## YTeBr (Pmmn), +2% biaxial strain in the (001) plane, other dimensions held
PET-MAD-S 1.6+D3(BJ) (machine-learned potential) results
energy relative to the unstrained cell: 7.240 meV/atom
mean in-plane stress, positive in tension: 1.603 GPa

## Ba-Y-Ag compound BaY₂Ag₃ (P4/mmm)
PET-OMat-S (machine-learned potential) results
volume: 27.2 Å³ per atom

## CdAt₂ (R3̄m), at 2 GPa
PET-MAD-S 1.6+D3(BJ) (machine-learned potential) results
lowest optical phonon at the zone centre (negative if imaginary): 46.66 cm⁻¹

## sodium oxide NaO₃ (P2₁), -0.5% uniaxial strain along [001]
r2SCAN meta-GGA results
volume: 13.0 Å³ per atom
measured: unstrained NaO3 (Imm2): volume = 13.33 Å³/atom (diffraction)

## Ti-Ru-Pt-Al compound TiRuPtAl (I4̄m2)
r2SCAN meta-GGA results
volume: 14.4 Å³ per atom

## Ga₃BNAs₃ (Pmm2)
PET-OMat-S (machine-learned potential) results
volume: 17.8 Å³ per atom

## Cs₂KZrOCl₅ (I4mm)
SevenNet-l3i5 (machine-learned potential) results
lowest optical phonon at the zone centre (negative if imaginary): -46.09 cm⁻¹

## Sr3Se2Te (P-3m1), on the lattice of Ba3Se2Te
GLLB-SC results
calculated band gap: 3.97 eV

## Ag₃PS₄ (Pmn2₁), +0.5% biaxial strain in the (001) plane
DFT (PBEsol) results
energy relative to the unstrained cell: 0.261 meV/atom
mean in-plane stress, positive in tension: 0.400 GPa

## Hg₄SSeTe₂ (I4̄2m), +2.4% uniaxial strain along [110]
DFT (PBEsol) results
volume: 30.8 Å³ per atom

## Hf-Ti-Mo-Cu compound HfTiMoCu (P4mm)
r2SCAN meta-GGA results
resistivity at 300 K: 30.2 μΩ cm

## Ba-Ni-Cu compound Ba₂NiCu (R3m), on the lattice of Ba2PtCu
DFT (PBEsol) results
resistivity times mean free path, ρλ (in the basal plane): 17.28 10⁻¹⁶ Ω m²
resistivity times mean free path, ρλ (along c): 20.88 10⁻¹⁶ Ω m²

## Lu2VAsO8 (I-4m2)
DFT (PBEsol) results
elastic constant C44: 56.90 GPa
highest zone-centre vibration of the computed cell: 899.8 cm⁻¹
Poisson's ratio (Hill average): 0.322
longitudinal speed of sound in a polycrystal: 5.844 km/s
transverse speed of sound in a polycrystal: 2.994 km/s
elastic Debye temperature: 428.1 K

## ruthenium silicide Ru₂Si (Fm3̄m)
rev-vdW-DF2 results
calculated band gap: 0.00 eV

## barium magnesium zinc germanide Ba₄Mg₃ZnGe₄ (I4̄2m)
HSE06 hybrid DFT results
formation energy: -0.58 eV per atom

## lanthanum manganese cobalt germanide La₂MnCo₃Ge₄ (C222)
HSEsol results
remark: doubtful: the cell and its end members may not have kept one structure
energy of mixing from LaMn2Ge2 and LaCo2Ge2 in the I4/mmm structure: -98.41 meV/atom